First-principles data

| crystal | symmetry | system | theory | result | measured |
|---|---|---|---|---|---|
| TiGeSi2O8 | P3m1 | at 5 GPa | DFT-PBEsol | effective mass of electrons 4.48 m0 | - |
| PdAuPb4 | I422, tetragonal | under biaxial strain of +2.4% in the (001) plane | DFT-PBEsol | D(E) averaged from about 0.2 eV below to about 0.2 eV above E_F 0.462 states/eV per atom | - |
| GeTiO4 | F-43m | -4.5% biaxial strain in the (001) plane | DFT-PBE | relative permittivity ε_r (electronic contribution, averaged over directions) 2.657; orientationally averaged refractive index in the long-wavelength limit 1.630; extraordinary minus ordinary refractive index 0.074 | - |
| Li2AuAs | Fm-3m, cubic | - | SevenNet-0 (machine-learned potential) | min. optical phonon freq. at Γ (imag. as negative) -61.82 cm⁻¹ | - |
| NaCl-type CsBr | - | under biaxial strain of -4.5% in the (001) plane | PBEsol+D3(BJ) | calculated smallest direct gap 4.803 eV | unstrained CsBr (CsCl type, Pm-3m): band gap 7.3 eV (mostly low-temperature values) |
| W3ZrS4Se4 | P-6m2, hexagonal | - | PBE+D3(BJ) | volume 19.4 Å³/atom | - |
| tetragonal AgGaS2 | - | - | PET-OMAD-S (machine-learned potential) | volume 21.0 Å³/atom | volume 21.15 Å³/atom (diffraction) |
| KLaHfO4 | P4/nmm, tetragonal | - | MACE-MPA-0 (machine-learned potential) | E_f -3.26 eV per atom | - |
| beta-Si3N4 | P63/m | +1.5% biaxial strain in the (0001) plane | DFT-PBE | hole effective mass (harmonic mean over directions) 1.134 m0; energy relative to the unstrained structure 7.776 meV/atom; half-trace of the in-plane stress tensor (compression negative) 7.862 GPa | - |
| TiSnS2Se2 | P3m1, trigonal | - | MACE-MPA-0+D3(BJ) (machine-learned potential) | VRH shear modulus G 18.02 GPa; Hill-averaged Young's modulus 45.69 GPa; C11 118.1 GPa; C12 37.08 GPa; C13 6.52 GPa; C33 30.92 GPa | - |
| Ta2MnFe | P4/mmm, tetragonal | - | DFT (LDA) | D(E) averaged from about 0.2 eV below to about 0.2 eV above E_F 0.715 states/eV per atom; spin polarisation near the Fermi level 52.71 %; highest spin magnetic moment among all atomic sites 0.826 μ_B | - |
| Hf2ZrCr2Si3 | Cmcm, orthorhombic | - | DFT-PBE | E_f -0.61 eV per atom | - |
| Co2GeSi | P21, monoclinic | +1.2% uniaxial strain parallel to [001] | PET-MAD-S 1.6+D3(BJ) (machine-learned potential) | min. optical phonon freq. at Γ (imag. as negative) 121.7 cm⁻¹ | - |
| Sr2SnRuO6 | C2/m | - | DFT-PBEsol | volume 12.6 Å³/atom | - |
| rock-salt TiC | Fm-3m | - | MS2 | D(E) averaged from about 0.2 eV below to about 0.2 eV above E_F 0.131 states/eV per atom | - |
| K3PS2Se2 | Fmm2 | - | DFT-PBE | bulk elastic modulus 16 GPa | - |